With GAM, we obtain for neutral gallium on the magnesium site (12-fold site) in Cu1 Ga1 Mg4 in No. 15 (24-atom cell, from the pure elements) (remark: doubtful: it includes the strain energy of another functional's geometry) a defect formation energy of -0.34 eV.
With DFT-PBEsol, we obtain for Co2 Fe2 Nb1 Zr1 in No. 44 a DOS near EF (about ±0.4 eV) of 1.247 states/eV per atom, a spin polarisation in the vicinity of the Fermi level of -12.58 %, a highest spin moment of any atom of 1.360 Bohr magnetons and an alloy formation enthalpy from the F-43m parent compounds ZrNbCo₄ and ZrNbFe₄ of -2.414 meV per atom.
With HISS, we obtain for a sheet of rhenium ditelluride an ionisation energy of 5.26 eV.
Calculations on a Ba4 Ca2 Sr3(0 1 0) slab in No. 12 (10.0 Å film) with r2SCAN+SOC yield a vacuum work function of 2.51 eV.
Calculations on zinc replacing aluminum (next to 4 P) in Al3 In1 P3 Sb1 in No. 160 (1 in 12) with DFT-PBEsol yield a substitution energy E_sub of 0.65 eV.
Calculations on a neutral Al vacancy (site 1 of 5) in Ba2ZnAl7 in P-4m2 (40-atom cell) with DFT-HSE06 yield a DOS near EF (about ±0.4 eV) of 0.277 states/eV per atom.
Calculations on a Ba1 Cs2 I4(0 1 0) slab in No. 12 (7.6 Å film) with DFT-HSE06 yield a specific surface energy of 0.19 J m-2.
Calculations on cadmium replacing silver in Ag1 Cu1 Sr6 in No. 163 (1 in 4) with PET-OMAD-S (machine-learned potential) yield a substitution energy E_sub of 0.14 eV.
Calculations on PdCu4 in I4/m with DFT-PBEsol yield a volume of 12.1 A^3/atom. Measurements on PdCu4 (P42/m) find a volume of 12.44 Å³/atom (diffraction).
With MS-B86bl, we obtain for As1 La2 O2 P1 Pt2 in No. 99 a theoretical electronic band gap of 0.00 eV.
Calculations on C2 In1 S1 Sc4 in No. 187 with vdW-DF3-opt1 (remark: doubtful: it includes the strain energy of another functional's geometry) yield an E_form of -1.07 eV per atom.
With DFT-HSE06, we obtain for silicon replacing gallium (next to 3 As and 1 P) in Al3 As5 Ga3 P1 in No. 25 (1 in 6) (remark: doubtful) a substitution energy E_sub of 1.86 eV.
With DFT-PBEsol, we obtain for Mo6 Nb2 W3 in No. 12 a volume of 15.7 A^3/atom.
Calculations on the (100) surface of PoGa2Se4 in I4/m (3.8 Å film) with DFT-HSE06 yield a theoretical electronic band gap of 0.00 eV.
Calculations on a Sn2 Sr1 Te3(1 1 0) slab in No. 26 (12.1 Å film) with MACE-MPA-0 (machine-learned potential) yield a specific surface energy of 0.24 J m-2.
With DFT-r2SCAN, we obtain for La4IrZn3 in Fmmm a volume of 25.4 A^3/atom.
With DFT-PBEsol, we obtain for a (101) film of Pt1 Ti4 Zn1 (about 9 Å thick, with Nb for the outermost Ti) a DOS near EF (about ±0.2 eV) of 1.060 states/eV per atom.
Calculations on iron thiochromite in No. 12 with r2SCAN-L yield a DOS near EF (about ±0.2 eV) of 0.625 states/eV per atom.
Calculations on a B2 W3(1 0 1) slab in No. 127 (9.7 Å film) with DFT-HSE06 (remark: doubtful: it includes the strain energy of another functional's geometry) yield a specific surface energy of 3.64 J m-2.
With rVV10, we obtain for a Nb1 Ru3(0001) slab in No. 194 (4.3 Å film) a vacuum work function of 4.92 eV.
Calculations on the neutral hydrogen interstitial in Ag6 Ga1 Zn1 in No. 123 (32-atom cell) with DFT-r2SCAN yield a largest displacement of a host atom of 0.155 Å.
Calculations on copper replacing indium in In1 Si1 Te3 in No. 162 (1 in 6) with vdW-DF (remark: doubtful: it includes the strain energy of another functional's geometry) yield a substitution energy E_sub of 1.75 eV.
With DFT-PBEsol, we obtain for magnesium replacing indium in indium gallium zinc oxide in No. 160 (1 in 4) a substitution energy E_sub of -0.27 eV.
With DFT-PBEsol, we obtain for La1 Mg1 Rh1 Si2 in No. 119 a single-crystal elastic constant C33 of 196.3 GPa, a single-crystal elastic constant C44 of 79.35 GPa, a Poisson's ratio (Hill) of 0.261, a speed of sound (longitudinal, polycrystalline) of 5.819 km/s, a speed of sound (shear waves, polycrystal) of 3.310 km/s and a ΘD (elastic) of 415.1 K.